Calculated properties

Formula & Symmetry & System & Theory & Volume per atom [A^3/atom] & experiment \\
\hline
SrO2 & Immm & at 2.5 GPa & optB88-vdW & 15.0 & SrO2 (I4/mmm) at ambient pressure: volume 13.76 Å³/atom (diffraction) \\
Ta3RuCd2 & P4/mmm & - & PBEsol & 17.5 & - \\
WTaB$_{2}$ & C2 & - & PET-OMat-S (machine-learned potential) & 10.9 & - \\
Nb$_{3}$VCN$_{3}$ & P3m1 & - & PBEsol & 10.3 & - \\
Al$_{4}$Ir$_{2}$MoNb & P$\bar{4}$m2 & - & HSE12s & 15.1 & - \\
cubic potassium cesium antimonide & - & -3% biaxial strain in the (001) plane & PET-OMat-S+D3(BJ) (machine-learned potential) & 38.1 & - \\
Au$_{5}$Sr & P6/mmm & - & HSE12 & 21.5 & volume 21.10 Å³/atom (diffraction) \\
InCu$_{4}$Sr & F$\bar{4}$3m & - & SevenNet-0 (machine-learned potential) & 17.0 & - \\
tetragonal germanium phosphide & - & - & PBEsol & 17.5 & GeP (C2/m): volume 20.75 Å³/atom (90 K, diffraction) \\
CuSi$_{2}$P$_{3}$ & Imm2 & at 12 GPa & PBEsol+D3(BJ) & 15.9 & - \\
VMoSi3Ge & Cm & +1.5% biaxial strain in the (100) plane & LDA & 13.4 & - \\
SrLaSb$_{2}$As$_{2}$ & Amm2 & - & MACE-MPA-0 (machine-learned potential) & 28.5 & - \\
Cu$_{2}$Ta & P6/mmm & - & rSCAN & 13.5 & - \\
GaAlPBi & Pmm2 & - & PBEsol & 25.5 & - \\
ordered Hf$_{0.5}$Ti$_{0.5}$SnC$_{2}$ & P3m1 & -1% biaxial strain in the (11-20) plane & r2SCAN & 15.2 & - \\
TaRhRuCu & F-43m & - & PET-OMat-S (machine-learned potential) & 14.5 & - \\